When FeZn13 (C2/m) is measured, the volume is 14.66 Å³/atom (293 K, diffraction). With GGA-PBEsol, we obtain for ζ-FeZn13 a volume per atom of 14 Å³/atom. With PET-OMAD-S (machine-learned potential), we obtain for Cd2YCP (P4mm) (remark: without LO-TO splitting) a highest Γ-point phonon frequency of 595 cm⁻¹. With PET-OMat-S (machine-learned potential), we obtain for CuBiOTe (P4/nmm) a volume per atom of 20 Å³/atom. With PET-OMat-S (machine-learned potential), we obtain for Cu3In5 (Pm) a GH of 8.99 GPa and a VRH Young's modulus of 25.40 GPa. Experimentally, unstrained MnRhGe (C22 type, P-62m) has a = 6.55, c = 3.56 Å. Calculations on MnRhGe (P-62m) (uniaxially strained by -2% along [1-100]) with GGA-PBEsol yield a cell parameter a of 6.389 Å, a unit-cell parameter c of 3.596 Å, a mass density of 8.924 g/cc, an average nearest-neighbour interatomic distance of 2.489 Å, a min. Rh–1NN distance of 2.415 Å and a maximum first-shell bond length around rhodium of 2.448 Å. Calculations on Al3As2Sb (P3m1) ((0001)-plane biaxial strain: +1%) with GGA-PBEsol yield a calculated band gap of 0.3 eV. Calculations on SrHfRu4Si4 (C2/m) (+1.6% biaxial strain in the (010) plane) with GGA-PBEsol yield a D(E) averaged from about 0.2 eV below to about 0.2 eV above EF of 0.509 states/eV per atom, an elastic strain energy of 6.283 meV/atom and a mean in-plane stress (negative in compression) of 3.800 GPa. Experiment gives InSb (F-43m) a volume of 34.12 Å³/atom (diffraction). With r²SCAN+rVV10, we obtain for InSb (indium antimonide) a volume per atom of 35 Å³/atom. With LDA+U, we obtain for SrCd3O4 (Pm-3m) (in the unit cell of SrEu3O4) (remark: doubtful) a D(E) averaged from about 0.2 eV below to about 0.2 eV above EF of 0.052 states/eV per atom. Experiment gives ScP (Fm-3m) a = 5.312 Å (NaCl type) and a density of 3.28 g/cm³ (X-ray). Calculations on rock-salt scandium phosphide (Fm-3m) with GGA-PBEsol yield a cell parameter a of 5.251 Å, a mass density of 3.483 g/cc, an average nearest-neighbour interatomic distance of 2.626 Å, a min. P–1NN distance of 2.626 Å and a maximum first-shell bond length around phosphorus of 2.626 Å. Calculations on Ba2Ca3As2O2 (I4/mmm) with GGA-PBEsol yield a minimum optical phonon frequency ω_min at the Γ point (imaginary modes negative) of 48.45 cm⁻¹. Calculations on Zr5C2N3 (R-3m) with vdW-DF-C09 yield a volume per atom of 12 Å³/atom. With GGA-PBE, we obtain for BaSrNb2O6 (P4/mmm) a minimum optical phonon frequency ω_min at the Γ point (imaginary modes negative) of 67.21 cm⁻¹. With PET-OMat-S+D3(BJ) (machine-learned potential), we obtain for GaInAlN3 (C2/m) (remark: without LO-TO splitting) a highest Γ-point phonon frequency of 662 cm⁻¹. Experiment gives ScBO3 (R-3c) a = 4.754, c = 15.277 Å (powder, X-ray diffraction at ambient conditions) and a density of 3.45 g/cm³ (calcite type). Calculations on calcite-type scandium borate with GGA-PBE yield a cell parameter a of 4.801 Å, a unit-cell parameter c of 15.47 Å, a mass density of 3.347 g/cc, an average nearest-neighbour interatomic distance of 1.540 Å, a min. B–1NN distance of 1.388 Å and a maximum first-shell bond length around boron of 1.388 Å. Calculations on LaAgAl3 (I4mm) with PET-MAD-S 1.6 (machine-learned potential) yield a volume per atom of 21 Å³/atom.